First-principles data

| Compound | Space group | System | Functional | Remark | Result | measured |
|---|---|---|---|---|---|---|
| La2Pt2In | P4/mbm | - | DFT (r2SCAN) | - | optical reflectivity at a wavelength of 589 nm 47.87 %; index of refraction n for 589 nm light 2.643; extinction coefficient at 589 nm 2.647; index of refraction n for 193 nm light 1.393; extinction coefficient at 193 nm 2.180 | - |
| La5AgZn4 | P4/mmm, no. 123 | (110) surface plane, 7.9 Å film | DFT (r2SCAN) | doubtful: the cells may differ in a second way, such as a distortion that only some of them made, so their differences needn't come from the stated change | work function 3.10 eV | - |
| Sc4CS3 | I4/mmm, no. 139 | (100) surface plane, 5.0 Å film | DFT (r2SCAN) | - | electronic DOS in a window of about ±0.2 eV centered on the Fermi energy 0.430 states/eV per atom | - |
| InGaAl3Sb5 | R3m, no. 160 | - | DFT-PBEsol | - | shear modulus (VRH average) 27.07 GPa; modulus of elasticity (Hill average) 68.95 GPa; c11 91.21 GPa; c12 32.96 GPa; c13 27.53 GPa; c33 98.09 GPa | - |
| iron | P6/mmm, no. 191 | (10-10) surface plane, 7.8 Å film | MEAM (force field) | - | surface formation energy 2.04 J/m² | Fe (Im-3m): mean surface energy 2 J/m² |
| Y6BS5 | C2/m | - | SevenNet-l3i5 (machine-learned potential) | without LO-TO splitting | highest optical phonon frequency at Γ 423 1/cm | - |
| Sr3MgIn | Cmcm, no. 63 | - | SevenNet-l3i5 (machine-learned potential) | - | E_form -0.20 eV per atom | - |
| Ni3Sn2Sb | Cmcm | - | HSEsol | - | electronic DOS in a window of about ±0.4 eV centered on the Fermi energy 0.351 states/eV per atom | - |
| rhombohedral Ba$_2$BiTaO$_6$ | - | substitutional Ir impurity at the Bi site, 1 in 4 | hybrid DFT (HSE06) | - | calculated widest gap in the density of states around E_F 2.680 eV; calculated energy gap between occupied and unoccupied states 2.680 eV | Ba2BiTaO6 (R-3): band gap 3.2 eV (film, 40 nm, optical absorption) |
| CaRuCoSi2 | I-4m2 | Pt substituting for Co, 1 in 5 | hybrid DFT (HSE06) | - | electronic DOS in a window of about ±0.4 eV centered on the Fermi energy 0.340 states/eV per atom | - |
| AgH3NBr | P21/m, no. 11 | point defect Hg_Ag, 1 in 8 | DFT (r2SCAN) | - | energy of substitution 0.94 eV | - |
| SrFeO6I | P312, no. 149 | - | hybrid DFT (HSE06) | not the ground state | calculated widest gap in the density of states around E_F 3.049 eV; calculated energy gap between occupied and unoccupied states 3.049 eV; largest local magnetic moment (spin contribution) 4.175 μB | - |